| crystal | symmetry | case | measured | theory | remark | result |
|---|---|---|---|---|---|---|
| Hf2Pt2InSb | Fdd2 | neutral In vacancy, 24-atom cell | - | r2SCAN meta-GGA | - | mean outward shift of the defect site's first shell of neighbours -0.013 Å; largest shift of a host atom 0.086 Å |
| trigonal Zr₃Ta₃Al₂C₄ | P3m1, trigonal | - | - | optB88-vdW | - | density of states within about 0.4 eV of the Fermi level 0.328 states/eV per atom |
| B6C | R-3m | - | - | r2SCAN meta-GGA | doubtful: the average over energy may be far from the value at the Fermi level itself, and can even change the other way | density of states within about 0.4 eV of the Fermi level 0.137 states/eV per atom |
| rhombohedral MgHfSn₂ | R-3m, rhombohedral | (10-10) slab, 5.7 Å slab | - | optB86b-vdW | - | work function 4.0 eV |
| orthorhombic YRhGe | Pnma, orthorhombic | (110) slab, 7.2 Å slab | - | HISS | doubtful: it includes the strain energy of another functional's geometry | surface energy 1.8 J/m2 |
| ScPtGa | P-6m2 | Mg substituting for Sc, 1 in 12 | - | r2SCAN meta-GGA | - | lattice constant a 4.351 Å; lattice constant c 3.150 Å; mean distance from the doped site to its 14 nearest neighbours 2.991 Å; change in volume per atom -0.395 % |
| tetragonal ScNiCu | I4mm, tetragonal | (110) slab, 9.0 Å slab | - | HSE06 hybrid DFT | doubtful: it includes the strain energy of another functional's geometry | surface energy 1.3 J/m2 |
| monoclinic Ba₂Fe₃CuGa₁₀ | Cm, monoclinic | - | - | MGGAC | - | density of states within about 0.4 eV of the Fermi level 0.432 states/eV per atom; spin polarisation near the Fermi level -32.15 %; largest spin moment on one atom 2.354 μB |
| rhombohedral Zn₃Al₂S₅Se | R3, rhombohedral | - | - | HSE06 hybrid DFT | - | calculated widest gap near the Fermi level 3.474 eV; calculated gap between filled and empty levels 3.474 eV |
| monoclinic Pb₂SrCaTe₄ | P2/m, monoclinic | - | - | TM | - | volume 34 Å³/atom |
| V6Au | R-3 | (10-10) surface, 12.9 Å film | - | HSE06 hybrid DFT | - | work function 4.3 eV |
| tetragonal YTiGe | I4/mmm, tetragonal | (100) slab, 8.0 Å slab | - | GGA-PBEsol | - | work function 3.5 eV |
| LuAgTe2 | P-421m | (100) surface, 3.4 Å film | - | HISS | - | calculated smallest direct gap 2.048 eV |
| hexagonal Ga₂TeS | P6₃mc, hexagonal | ultrathin sheet, N = 4 layers | - | r2SCAN+D3(BJ) | doubtful | electron affinity 3.7 eV |
| trigonal Mo₂C (dimolybdenum carbide) | P-31m, trigonal | Au incorporated on the Mo sublattice, 1/18 substitution | - | PET-MAD-S 1.6 (machine-learned potential) | - | substitution energy 2.9 eV |
| PtRh2S4 | I41/amd | neutral S vacancy, 28-atom cell | - | HSE06 hybrid DFT | - | density of states within about 0.4 eV of the Fermi level 0.419 states/eV per atom |
| monoclinic Zr₃TiN₄ | C2/m, monoclinic | O incorporated on the N sublattice (next to 2 Ti and 4 Zr), 25% O doping | - | PBEsol+DMFT | - | largest lasting moment of a d shell in the paramagnet 0.157 μB; largest instantaneous moment of a d shell 1.446 μB |
| monoclinic Cu₂ZrS₃ | C2/m, monoclinic | (001) slab, 6.4 Å slab | - | HSE06 hybrid DFT | - | mean distance to the nearest neighbour 2.336 Å; distance between the film's outermost nuclei 5.177 Å; shortest distance between two atoms 2.292 Å |
| NbNi2Si2 | I4/mmm | - | - | PET-OMat-S (machine-learned potential) | - | elastic constant C44 89.92 GPa; Poisson's ratio (Hill average) 0.322; longitudinal speed of sound in a polycrystal 6.546 km/s; transverse speed of sound in a polycrystal 3.355 km/s; elastic Debye temperature 476.0 K |
| rocksalt zinc oxide | Fm-3m, cubic | neutral O vacancy, in the zinc-rich limit, using a cell of 32 atoms | - | WC | doubtful: it includes the strain energy of another functional's geometry | defect formation energy 1.5 eV |
| calcium metagermanate wollastonite | - | - | a = 7.269, b = 7.526, c = 8.094 Å (single crystal, single-crystal X-ray diffraction, on the paper's own axes) | HSE06 hybrid DFT | - | lattice constant a 7.319 Å; lattice constant b 7.559 Å; lattice constant c 8.166 Å |
| monoclinic MnRhCl₆ | C2, monoclinic | ultrathin sheet, N = 2 layers | - | r2SCAN+rVV10 | - | largest spin moment on one atom 3.849 μB |
| trigonal Ti₂Ru₂NiAl | P3m1, trigonal | neutral Al vacancy, 36 atoms/cell | - | r2SCAN meta-GGA | - | density of states within about 0.4 eV of the Fermi level 0.621 states/eV per atom |
| Ag6Al | C2/m | (001) surface, 12.6 Å film | - | GGA-PBEsol | - | density of states within about 0.2 eV of the Fermi level 0.280 states/eV per atom |